DFT results

| Crystal | Space group | Functional | Result | experiment |
|---|---|---|---|---|
| δ3-MoN | - | r²SCAN+D3 | a-axis lattice constant 5.714 Å; lattice parameter c 5.625 Å | a = 5.725, c = 5.608 Å (hexagonal, superstructure cell with doubled axes) |
| Ge1 Li2 O3 | #36 | vdW-DF-cx | a-axis lattice constant 9.667 Å; b 5.494 Å; lattice parameter c 4.874 Å | a = 9.634, b = 5.481, c = 4.843 Å (diffraction, on the paper's own axes) |
| tetragonal PdS | - | r²SCAN0 | a-axis lattice constant 6.437 Å; lattice parameter c 6.604 Å | a = 6.43, c = 6.63 Å (tetragonal) |
| tetragonal EuVO<sub>4</sub> | #141 | r²SCAN+rVV10 | a-axis lattice constant 7.216 Å; lattice parameter c 6.349 Å | a = 7.236, c = 6.366 Å (powder XRD at ambient conditions) |